Simulation summary

| formula | symmetry | system | functional | remark | result | expt. |
|---|---|---|---|---|---|---|
| CoAgAl6 | P-6m2 | - | DFT (PBEsol) | - | volume 15.8 Å³/atom | - |
| Ni2GeSi | Pmc21 | uniaxially strained by +3% along [100] | DFT (PBE) | - | calculated band gap 0.00 eV | - |
| HfZr3O8 | Pmm2 | under biaxial strain of +2.4% in the (100) plane | r2SCAN meta-GGA | - | volume 11.5 Å³/atom | - |
| MoCr3Si4 | R3 | - | DFT (PBEsol) | - | lattice constant a 6.529 Å; lattice constant c 8.080 Å; density 6.084 g/cm³; mean distance to the nearest neighbour 2.326 Å | - |
| cubic Rb3Bi | - | uniaxially strained by -0.75% along [111] | r2SCAN meta-GGA | - | calculated band gap 0.56 eV | - |
| LiAg3O2 | Ibam | sheared by +2.25% between the [010] and [001] axes | DFT (PBEsol) | - | mean electron mass 1.71 m_e | - |
| CSi2 | C2/m | under biaxial strain of -1.6% in the (100) plane | CHGNet 0.3.0 (machine-learned potential) | - | energy relative to the unstrained cell 3.990 meV/atom; mean in-plane stress, positive in tension -2.942 GPa | - |
| WMoS4 | P-6m2 | under biaxial strain of -2% in the (0001) plane | GW (G0W0 from PBE) | - | calculated band gap 1.32 eV | unstrained WMoS4 (alloy, P63/mmc): band gap = 1.4 eV (photoluminescence at ambient conditions) |
| AlGa4As5 | I-4 | - | GFN1-xTB (tight binding) | without LO-TO splitting | top optical phonon 317 cm-1 | - |
| cubic KZnF3 | - | uniaxially strained by -2% along [001] | GW (G0W0 from PBE) | - | calculated smallest direct gap 8.976 eV | - |
| P2O5 | Fdd2 | - | DFT (PBEsol) | - | calculated smallest direct gap 5.453 eV | - |
| Pt2Si | P63/mmc | at 16 GPa | DFT (PBEsol) | doubtful | longest distance from Pt to its first shell of neighbours 2.799 Å | - |
| Ga3AsSb2 | P3m1 | +3% biaxial strain in the (0001) plane | DFT-LDA | - | density of states within about 0.2 eV of the Fermi level 0.046 states/eV per atom; energy relative to the unstrained cell 17.60 meV/atom; mean in-plane stress, positive in tension 3.550 GPa | - |
| PtAu7 | Fm-3m | - | WC | - | density of states within about 0.2 eV of the Fermi level 0.299 states/eV per atom | - |
| rutile MgF2 | P42/mnm | Pnnm starting model | DFT (PBE) | - | mean electronic relative permittivity 2.019; long-wavelength refractive index (mean over directions) 1.421; birefringence (extraordinary less ordinary index) 0.014 | electronic permittivity = 1.9 (rutile), refractive index = 1.39 (at 500 nm, wavelength approximate), size of the birefringence = 0.012 (single crystal, at 589.3 nm) |
| Ni2CsSe2 | I4/mmm | - | DFT (PBE) | - | resistivity times mean free path, ρλ (mean over directions) 15.66 10⁻¹⁶ Ω m²; resistivity times mean free path, ρλ (in the basal plane) 11.12 10⁻¹⁶ Ω m²; resistivity times mean free path, ρλ (along c) 85.32 10⁻¹⁶ Ω m² | - |
| W2PtNi | Pmmm | - | PET-OMat-S (machine-learned potential) | - | lowest optical phonon at the zone centre (negative if imaginary) 76.13 cm⁻¹ | - |
| spinel MgGa2O4 | Fd-3m | -3% biaxial strain in the (001) plane | DFT (PBEsol) | - | density 5.301 g/cm³; mean distance to the nearest neighbour 1.959 Å; shortest distance from O to its first shell of neighbours 1.954 Å; longest distance from O to its first shell of neighbours 2.031 Å; strain normal to the (001) plane 3.635 % | unstrained MgGa2O4 (inverse spinel, Fd-3m): density = 5.33 g/cm³ |
| W3Nb5 | Cmm2 | - | DFT (PBEsol) | - | volume 16.7 Å³/atom | - |
| CsBeNiF6 | Imma | - | PBE+U | - | lattice constant a 6.577 Å; lattice constant b 7.319 Å; lattice constant c 9.919 Å | - |
| InGa4Sb3As2 | R3m | - | AM05 | doubtful: it includes the strain energy of another functional's geometry | energy of formation -0.14 eV/atom | - |
| MgZn2Te3 | P3m1 | - | DFT (PBEsol) | - | energy of formation -0.52 eV/atom | - |
| SnSb2O6 | R3 | uniaxial strain ∥ [11-20]: +1.5%, transverse dimensions constant | DFT-LDA | - | mean electron mass 1.42 m_e | - |
| BaSnHf2O6 | Pmm2 | under biaxial strain of -0.8% in the (001) plane | DFT (PBEsol) | doubtful | hole mass (harmonic mean over directions) 2.442 m_e | - |
| MgZnSn2O6 | R3 | +3.6% (0001) biaxial strain, out-of-plane dimension fixed | rigid-ion Morse (force field) | - | energy relative to the unstrained cell 33.58 meV/atom; mean in-plane stress, positive in tension 12.11 GPa | - |
| TiRuCoNi | F-43m | - | PBE+rVV10L | - | calculated band gap 0.00 eV | - |
| YMg3Si2 | P6/mmm | - | DFT (PBEsol) | - | density of states within about 0.2 eV of the Fermi level 0.454 states/eV per atom | - |
| KNiZrF7 | Cmcm | - | PBE+U | - | net moment 0.20 μB/atom | - |
| Cs2AgBiBr6 | P4/mmm | P4/mmm atomic arrangement with 67% mixed pairs | SevenNet-0+D3(BJ) (machine-learned potential) | - | energy relative to the Fm-3m order 27.73 meV/atom | - |
| InGa4AlN6 | Cm | - | HSE06@PBE | - | calculated band gap 2.69 eV | - |
| FePt2Cu | P4/mmm | - | DFT (PBEsol) | not the ground state | Drude plasma energy (along c) 6.196 eV; resistivity times mean free path, ρλ (mean over directions) 8.492 10⁻¹⁶ Ω m²; resistivity times mean free path, ρλ (in the basal plane) 8.625 10⁻¹⁶ Ω m²; resistivity times mean free path, ρλ (along c) 8.238 10⁻¹⁶ Ω m² | - |
| Au3Ni | Pm-3m | on the lattice of Pt3Ni | DFT (PBE) | - | mean Fermi velocity 5.514 10⁵ m/s; largest spin moment on one atom 0.000 μB | - |